Calculated properties

According to vdW-DF2, monoclinic PbCdSSe in #12 has a volume of 27.9 Å³ per atom.
According to SevenNet-l3i5 (machine-learned potential), rhombohedral YLaAl₂O₆ in #148 (remark: without LO-TO splitting) has a highest zone-center phonon of 609 cm⁻¹.
At the GW (G0W0 from HSE06) level, SnSi7 in Cm (+1.6% biaxial strain in the (001) plane, other dimensions held) shows a calculated band gap of 0.97 eV.
According to PBEsol, rhombohedral RaSrSeTe in #160 has a hole mass (harmonic mean over directions) of 0.410 m_e.
According to PBEsol, orthorhombic GaTaO₄ in #65 has a static dielectric constant of 39.6.
According to MS-PBEl, orthorhombic ordered VGe₀.₅Si₁.₅ in #38 (keeping the W₂GeSi₃ lattice) has a density of states within about 0.2 eV of the Fermi level of 0.438 states/eV per atom.
According to r²SCAN, hexagonal RbCdP in #187 has a formation energy of -0.45 eV per atom.
According to GAM, Pt3Cd in Pm-3m (-0.8% biaxial strain in the (001) plane) has a lowest optical phonon at the zone centre (negative if imaginary) of 121.5 cm⁻¹.
At the r²SCAN level, tetragonal TaRu₄Al₃ in #123 shows a formation energy of -0.79 eV per atom.
At the PBEsol level, tetragonal MgZn₂SSe₂ in #119 shows an elastic constant C13 of 52.59 GPa, an elastic constant C33 of 85.84 GPa, an elastic constant C44 of 28.33 GPa, a Poisson's ratio (Hill average) of 0.337, a longitudinal speed of sound in a polycrystal of 4.676 km/s and a transverse speed of sound in a polycrystal of 2.318 km/s.
According to PET-OMAD-S+D3(BJ) (machine-learned potential), CsRbLi2ZrSe4 in P2 has a formation energy of -1.29 eV per atom.
At the SevenNet-l3i5 (machine-learned potential) level, Cu2CaGeS2Te2 in Fmm2 shows a shear modulus (Hill average) of 15.55 GPa, a Young's modulus (Hill average) of 41.81 GPa, a Poisson's ratio (Hill average) of 0.344, a longitudinal speed of sound in a polycrystal of 3.753 km/s, a transverse speed of sound in a polycrystal of 1.830 km/s and an elastic Debye temperature of 209.4 K.
At the LDA level, FeSi2 in P4/mmm shows a volume of 12.0 Å³ per atom. In experiments on it, the volume is 12.47 Å³/atom (diffraction).
At the r²SCAN level, Nb3CrC4 in Pm-3m (+1% biaxial strain in the (001) plane) shows a volume of 11.0 Å³ per atom.
At the PBEsol level, cubic BaSnF₆ in #225 (under biaxial strain of -1.6% in the (001) plane) shows a static dielectric constant of 4.9.
At the HSE06 level, monoclinic SiGeC₃ in #8 shows a highest zone-centre vibration of the computed cell of 983.2 cm⁻¹.
At the HSE06 level, rhombohedral Cu₃Mn in #166 (remark: not the ground state) shows a density of states within about 0.2 eV of the Fermi level of 0.298 states/eV per atom, a spin polarisation near the Fermi level of -26.32 % and a largest spin moment on one atom of 4.320 μB.
At the AM05 level, rhombohedral SrBiO₃ in #146 shows a mean electronic relative permittivity of 4.855, a long-wavelength refractive index (mean over directions) of 2.203 and a birefringence (extraordinary less ordinary index) of -0.005.
At the rVV10 level, monoclinic BiRhI₆ in #5 shows a volume of 38.7 Å³ per atom.
At the rVV10 level, monoclinic ZrTe₂S₆ in #12 (under biaxial strain of -3% in the (001) plane) (remark: without LO-TO splitting) shows a highest zone-center phonon of 304 cm⁻¹.
At the PBEsol level, monoclinic In₃GaAs₂NSb in #8 shows a formation energy of 0.06 eV per atom.
According to HSE06, rhombohedral Y₃AlN₄ in #160 has a volume of 16.2 Å³ per atom.
According to HSE06, rhombohedral Ca₂TlIO₆ in #146 has a lattice constant a of 5.789 Å, a lattice constant c of 16.10 Å, a density of 5.410 g/cm³ and a mean distance to the nearest neighbour of 2.034 Å.
According to PBEsol, GaAl5P5Sb in P3m1 has a formation energy of -0.43 eV per atom.